First-principles data

Formula & Symmetry & System & Functional & Remark & Result & experiment \\
\hline
MgPdPt2N3F3 & Pm & - & PET-MAD-S 1.6 (machine-learned potential) & - & formation energy from the elements -0.59 eV/atom & - \\
WSiC2 & P3m1 & (11-20) surface, 4.6 Å thick layer & PBE & doubtful: it includes the strain energy of another functional's geometry & γ_surf 2.08 J m-2 & - \\
WMo3O12 & Cm & 2D sheet, 2 monolayers & rev-vdW-DF2 & - & electron effective mass m* 0.56 m_0 & - \\
PbFBr & P4/nmm & (100) surface, 8.3 Å thick layer & HSE06@PBE & - & VBM depth below vacuum 7.13 eV & - \\
GeBi2Se2Te2 & R3m & - & HSEsol & - & calculated lowest direct band-gap energy E_dir 0.773 eV & - \\
Fe2AlGaF10 & C2/m & - & SevenNet-0 (machine-learned potential) & - & aggregate shear-wave velocity VS 3.136 km s⁻¹; Debye temperature ΘD from the average sound velocity 446.9 K & - \\
YTeF & R-3m & neutral vacant Y site (VY) (next to 6 Te), pure-element reservoirs, 24-atom supercell & PET-MAD-S 1.6+D3(BJ) (machine-learned potential) & - & E_f 6.25 eV & - \\
CaF2 & Fm-3m & (111) surface, 15.6 Å thick layer & PBE & - & E_vac − E_CBM 1.27 eV & - \\
ScAl2InO6 & R3 & - & PBE & doubtful: it includes the strain energy of another functional's geometry & ScIn3O6–ScAl3O6 mixing energy (R3 endmembers as reference) 16.09 meV per atom & - \\
MnGaGe & P4/nmm & (100) surface, 9.9 Å film & LDA & - & net magnetic moment μ 0.76 Bohr magnetons per atom & - \\
Ga6Te3Se2S & - & 2D sheet & PBE & doubtful: the cell and its end members may not have kept one structure & E_mix (reference: Ga2TeSe and Ga2TeS sheets of the same type) -1.627 meV per atom & - \\
Al2InGaTe4 & I222 & - & HSE06 & - & calculated energy band gap 0.00 eV & - \\
KMgBi & P4/nmm & (100) surface, 9.7 Å thick layer & HSE06@PBE & - & calculated energy band gap 0.99 eV & bulk KMgBi (P4/nmm): band gap 0.02 eV (single crystal, 5.2 K, scanning tunnelling spectroscopy) \\
ScInN2 & P4/mmm & (110) surface, 11.5 Å thick layer & HSE06 & doubtful: the step to a band edge, which was taken from another method's bands, may not hold here & calculated energy band gap 0.80 eV & - \\
spinel GeFe2O4 & - & neutral vacant Ge site (VGe), pure-element reservoirs, 28-atom supercell & PBEsol & doubtful & E_f 3.06 eV & - \\
MoTe2 & - & neutral vacant Te site (VTe) in a sheet, 36-atom host supercell & HSE06 & doubtful & E_vac − E_CBM 3.90 eV & - \\